Calculated properties

B2 NiAl in Pm-3m; r2SCAN meta-GGA; G: 84 GPa; E: 219 GPa; vs measured: shear modulus 71.5 GPa (polycrystal, 295 K), Young's modulus 188 GPa (B2, polycrystal, 298 K, stoichiometric)
CsCl-type HfRu; r2SCAN meta-GGA; G: 109 GPa; E: 278 GPa
CsCl-type zirconium cobalt; DFT (PBEsol); G: 37 GPa; E: 101 GPa; vs measured: shear modulus 49.2 GPa (polycrystal, 296 K, ultrasonic), Young's modulus 132 GPa (polycrystal, 296 K, ultrasonic)